We ran AM05 on GaP and found that its TO phonon at Γ is 355 cm⁻¹. In experiments on it, the zone-centre TO phonon is 366 cm⁻¹ (table mostly at 300 K).
We ran RPBE on AlB2-type LuB₂ (P6/mmm) and found that its formation energy is -0.7 eV per atom.
We ran MS2 on orthorhombic GeS₂ (remark: it relaxed far from the starting structure) and found that its volume is 28 Å³ per atom. When it is measured, the volume is 24.82 Å³/atom (diffraction).
We ran DFT (r2SCAN) on hexagonal CuSe and found that its volume is 20 Å³ per atom. When it is measured, the volume is 19.31 Å³/atom (diffraction).
We ran LAK on calcite-type CoCO₃ and found that its lattice constant a is 4.694 Å and its lattice constant c is 14.990 Å. In experiments on CoCO3 (R-3c), a = 4.658, c = 14.958 Å (calcite type (cobalticalcite), 299 K, X-ray diffraction).
When B1 PbTe is calculated with hybrid DFT (HSE06), the isotropic shear modulus is 26.9 GPa, the isotropic Young's modulus is 66.5 GPa, the isotropic Poisson's ratio is 0.237, the elastic constant C11 is 116 GPa, the elastic constant C12 is 5.3 GPa and the elastic constant C13 is 5.3 GPa. Experimentally, it has a shear modulus of 22.6 GPa, a Young's modulus of 58 GPa, a Poisson's ratio of 0.26, a C11 of 107.95 GPa (single crystal, 303.2 K) and a C12 of 7.64 GPa (altaite, 298 K).
When HgF₂ (Fm3̄m) is calculated with HSE06, corrected for spin-orbit coupling, the calculated least direct gap is 2.48 eV.
When rutile-type ZnF₂ is calculated with DFT (r2SCAN), the lattice constant a is 4.704 Å and the lattice constant c is 3.126 Å. Experimentally, it has a = 4.7, c = 3.13 Å (rutile).
When GdFeO3 (Pnma) is calculated with HSE06+D3, the isotropic shear modulus is 93.9 GPa, the isotropic Young's modulus is 244 GPa, the isotropic Poisson's ratio is 0.299, the elastic constant C11 is 311 GPa, the elastic constant C12 is 148 GPa and the elastic constant C13 is 153 GPa.
When 1T-SnSe₂ (P3̄m1) is calculated with AM05 (remark: it relaxed far from the starting structure), the volume is 48 Å³ per atom. In the lab, SnSe2 (P-3m1) shows a volume of 25.74 Å³/atom (diffraction).
When chalcopyrite AgInS₂ is calculated with HSE06+D3, the formation energy is -0.5 eV per atom.
We ran rVV10 on BaMn₂Sb₂ (I4/mmm) and found that its calculated least direct gap is 0.31 eV. Experimentally, it has a band gap of 0.41 eV (tetragonal ThCr2Si2-type, four-probe electrical resistivity).